Calculated properties

Calculations on cubic Ag3NiF6 (space group Fm-3m) with PBE+U yield a lattice constant a of 8.339 Å. With PBE, we obtain for monoclinic Sn2GeSi7 (space group Cm) (+1% (010) biaxial strain) a lattice constant a of 21.17 Å, a lattice constant b of 4.025 Å, a lattice constant c of 5.795 Å, a density of 3.542 g/cm³, a mean distance to the nearest neighbour of 2.437 Å and a shortest distance from Si to its first shell of neighbours of 2.389 Å. With PBE, we obtain for phenacite-type germanium(IV) nitride (+2% (0001) biaxial strain) a lattice constant a of 8.320 Å, a lattice constant c of 3.098 Å, a density of 4.899 g/cm³, a mean distance to the nearest neighbour of 1.874 Å, a shortest distance from Ge to its first shell of neighbours of 1.872 Å and a longest distance from Ge to its first shell of neighbours of 1.897 Å. In the lab, unstrained Ge3N4 (rhombohedral, R-3) shows a density of 5.25 g/cm³ (pycnometry). In the lab, unstrained Ge3N4 (β, P63/m) shows a = 8.032, c = 3.078 Å. With PBEsol, we obtain for tetragonal dihafnium nitride (space group P42/mnm) (+2.25% (001) biaxial strain) a lattice constant a of 5.406 Å, a lattice constant c of 3.186 Å, a density of 13.23 g/cm³, a mean distance to the nearest neighbour of 2.226 Å, a shortest distance from Hf to its first shell of neighbours of 2.226 Å and a longest distance from Hf to its first shell of neighbours of 2.268 Å. Calculations on wolfram with PBE yield a lattice constant a of 3.182 Å, a density of 18.96 g/cm³, a mean distance to the nearest neighbour of 2.755 Å, a shortest distance from W to its first shell of neighbours of 2.755 Å and a longest distance from W to its first shell of neighbours of 2.755 Å. When it is measured, a = 3.157 Å (bcc (A2)) and the density is 19.25 g/cm³ (near STP). Calculations on monoclinic GeSiN2O (space group Cc) with PBEsol yield a lattice constant a of 9.148 Å, a lattice constant b of 5.646 Å, a lattice constant c of 4.991 Å, a density of 3.730 g/cm³, a mean distance to the nearest neighbour of 1.699 Å and a β of the conventional cell of 90.69 °. Calculations on trigonal WMo3S4Te4 (space group P3m1) ([11-20] axis strained uniaxially by -2.25%) with rev-vdW-DF2 yield a lattice constant a of 3.344 Å, a lattice constant c of 26.70 Å, a density of 7.232 g/cm³, a mean distance to the nearest neighbour of 2.547 Å, a shortest distance from S to its first shell of neighbours of 2.420 Å and a longest distance from S to its first shell of neighbours of 2.463 Å. With PBEsol, we obtain for TaWMoP3 (space group Amm2) a lattice constant a of 3.218 Å, a lattice constant b of 3.240 Å, a lattice constant c of 16.87 Å, a density of 10.45 g/cm³ and a mean distance to the nearest neighbour of 2.462 Å. With PBE+D3(BJ), we obtain for trigonal Mo3ReS6Se2 (space group P3m1) (+4.5% (0001) biaxial strain) a lattice constant a of 3.303 Å, a lattice constant c of 23.89 Å, a density of 6.065 g/cm³, a mean distance to the nearest neighbour of 2.441 Å, a shortest distance from S to its first shell of neighbours of 2.381 Å and a longest distance from S to its first shell of neighbours of 2.436 Å. With PBE+U, we obtain for trigonal CoB2O4F (space group P32) a lattice constant a of 6.767 Å and a lattice constant c of 6.251 Å. Calculations on rhombohedral SrAl2TiO6 (space group R32) (pressure: 6 GPa) with r2SCAN yield a lattice constant a of 5.148 Å, a lattice constant c of 12.74 Å, a density of 4.862 g/cm³, a mean distance to the nearest neighbour of 1.901 Å, a shortest distance from Ti to its first shell of neighbours of 1.910 Å and a longest distance from Ti to its first shell of neighbours of 1.910 Å. With r2SCAN, we obtain for K3TaO8 (space group I-42m) (+0.8% biaxial strain in the (001) plane) a lattice constant a of 6.866 Å, a lattice constant c of 7.729 Å, a density of 3.885 g/cm³, a mean distance to the nearest neighbour of 1.849 Å, a shortest distance from Ta to its first shell of neighbours of 2.008 Å and a longest distance from Ta to its first shell of neighbours of 2.062 Å. As measured, unstrained K3TaO8 (I-42m) has a = 6.8 Å (powder X-ray diffraction). With PBEsol, we obtain for rhombohedral Hg2AsI (space group R3m) (-1.6% (0001) biaxial strain) a lattice constant a of 4.429 Å, a lattice constant c of 23.08 Å, a density of 7.663 g/cm³, a mean distance to the nearest neighbour of 2.662 Å, a shortest distance from As to its first shell of neighbours of 2.532 Å and a longest distance from As to its first shell of neighbours of 2.561 Å. Calculations on RuIr (space group P4/mmm) with PBE yield a lattice constant a of 2.707 Å, a lattice constant c of 3.841 Å, a density of 17.30 g/cm³, a mean distance to the nearest neighbour of 2.707 Å and a shortest distance from Ru to another atom of 2.707 Å. With PBEsol, we obtain for RuFe (space group Cm) (-0.5% biaxial strain in the (001) plane) (remark: doubtful) a lattice constant a of 8.407 Å, a lattice constant b of 2.561 Å, a lattice constant c of 7.174 Å, a density of 11.16 g/cm³, a mean distance to the nearest neighbour of 2.498 Å and a shortest distance from Fe to its first shell of neighbours of 2.483 Å. With LDA, we obtain for cubic MnNi3 (space group Pm-3m) a lattice constant a of 3.456 Å, a density of 9.291 g/cm³, a mean distance to the nearest neighbour of 2.444 Å, a shortest distance from Ni to its first shell of neighbours of 2.444 Å and a longest distance from Ni to its first shell of neighbours of 2.444 Å. In experiments on it, a = 3.593 Å (L1_2). With r2SCAN, we obtain for orthorhombic SiGe (space group Pmna) (-3% (001) biaxial strain) a lattice constant a of 3.807 Å, a lattice constant b of 7.615 Å, a lattice constant c of 5.664 Å, a density of 4.074 g/cm³, a mean distance to the nearest neighbour of 2.352 Å and a shortest distance from Si to its first shell of neighbours of 2.331 Å. With PBEsol, we obtain for Hf2NbVN4 (space group C2/m) (+0.8% uniaxial strain along [010]) a lattice constant a of 10.13 Å, a lattice constant b of 3.142 Å, a lattice constant c of 5.384 Å, a density of 10.96 g/cm³, a mean distance to the nearest neighbour of 2.163 Å and a shortest distance from N to its first shell of neighbours of 2.153 Å. With PBE+D3(BJ), we obtain for trigonal ZnAl2SiO6 (space group P-3m1) (pressure: 4.5 GPa) a lattice constant a of 2.894 Å, a lattice constant c of 13.46 Å, a density of 4.139 g/cm³, a mean distance to the nearest neighbour of 1.802 Å, a shortest distance from Si to its first shell of neighbours of 1.873 Å and a longest distance from Si to its first shell of neighbours of 1.873 Å. Calculations on an ultrathin sheet of YCI (uniaxially strained by +2% along a shortest lattice vector) with PBE yield a lattice constant a of 3.989 Å, a lattice constant b of 7.308 Å, a mean distance to the nearest neighbour of 2.262 Å, a height between the outermost atoms of 6.911 Å, a shortest distance from C to its first shell of neighbours of 1.326 Å and a longest distance from C to its first shell of neighbours of 1.326 Å. Calculations on monoclinic AgCrS2O8 (space group C2/m) with PBE+U yield a lattice constant a of 8.240 Å, a lattice constant b of 5.219 Å, a lattice constant c of 7.636 Å and a β of the conventional cell of 93.60 °. With r2SCAN, we obtain for TiNbO4 (space group I-4m2) (-0.8% uniaxial strain along [110]) a lattice constant a of 3.899 Å, a lattice constant c of 9.782 Å, a density of 4.574 g/cm³, a mean distance to the nearest neighbour of 1.995 Å, a shortest distance from Ti to its first shell of neighbours of 1.997 Å and a longest distance from Ti to its first shell of neighbours of 2.033 Å. Calculations on orthorhombic BaSrZr2O6 (space group Amm2) with PBEsol yield a lattice constant a of 8.309 Å, a lattice constant b of 5.877 Å, a lattice constant c of 5.894 Å, a density of 5.808 g/cm³, a mean distance to the nearest neighbour of 2.208 Å and a shortest distance from Zr to its first shell of neighbours of 2.057 Å. With PBE, we obtain for rhombohedral Zn2SnGeO6 (space group R3) a lattice constant a of 5.215 Å, a lattice constant c of 14.09 Å, a density of 6.276 g/cm³, a mean distance to the nearest neighbour of 1.972 Å, a shortest distance from Zn to its first shell of neighbours of 2.011 Å and a longest distance from Zn to its first shell of neighbours of 2.281 Å. With PBE, we obtain for tetragonal RuMo4 (space group I4/mmm) (pressure: 3 GPa) a lattice constant a of 2.700 Å, a lattice constant c of 21.23 Å, a density of 10.41 g/cm³, a mean distance to the nearest neighbour of 2.700 Å, a shortest distance from Ru to its first shell of neighbours of 2.700 Å and a longest distance from Ru to its first shell of neighbours of 2.713 Å. With PBEsol, we obtain for monoclinic Ti3NiSi4 (space group Pm) a lattice constant a of 4.940 Å, a lattice constant b of 3.869 Å, a lattice constant c of 5.907 Å, a density of 4.751 g/cm³, a mean distance to the nearest neighbour of 2.427 Å and a β of the conventional cell of 103.1 °. Calculations on rhombohedral AsRuO3 (space group R3m) (-1.6% (0001) biaxial strain) with LDA yield a lattice constant a of 5.443 Å, a lattice constant c of 7.247 Å, a density of 6.001 g/cm³, a mean distance to the nearest neighbour of 1.879 Å, a shortest distance from Ru to its first shell of neighbours of 1.966 Å and a longest distance from Ru to its first shell of neighbours of 2.039 Å. With r2SCAN, we obtain for orthorhombic IrCu3 (space group Cmmm) (pressure: 8 GPa) a lattice constant a of 2.661 Å, a lattice constant b of 4.350 Å, a lattice constant c of 8.425 Å, a density of 13.04 g/cm³, a mean distance to the nearest neighbour of 2.445 Å and a shortest distance from Ir to its first shell of neighbours of 2.550 Å. Calculations on tetragonal Cs2CuInBr6 (space group I4/mmm) (+0.75% (110) biaxial strain) with PBE yield a lattice constant a of 8.108 Å, a lattice constant c of 10.73 Å, a density of 4.348 g/cm³, a mean distance to the nearest neighbour of 2.827 Å, a shortest distance from Cu to its first shell of neighbours of 2.356 Å and a longest distance from Cu to its first shell of neighbours of 2.356 Å. With r2SCAN, we obtain for monoclinic Pd3Pt2NiGe3 (space group Pm) a lattice constant a of 6.481 Å, a lattice constant b of 3.583 Å, a lattice constant c of 6.549 Å, a density of 12.38 g/cm³, a mean distance to the nearest neighbour of 2.453 Å and a β of the conventional cell of 119.6 °. Calculations on yavapaiite-type BaGeP2O8 (space group C2/m) (-3% uniaxial strain along [100]) with PBEsol yield a lattice constant a of 7.752 Å, a lattice constant b of 5.134 Å, a lattice constant c of 7.744 Å, a density of 4.330 g/cm³, a mean distance to the nearest neighbour of 1.663 Å and a shortest distance from P to its first shell of neighbours of 1.521 Å. With r2SCAN, we obtain for NbWMo (space group P3m1) (at 2 GPa) a lattice constant a of 4.514 Å, a lattice constant c of 2.770 Å, a density of 12.66 g/cm³, a mean distance to the nearest neighbour of 2.757 Å, a shortest distance from Mo to its first shell of neighbours of 2.755 Å and a longest distance from Mo to its first shell of neighbours of 2.770 Å.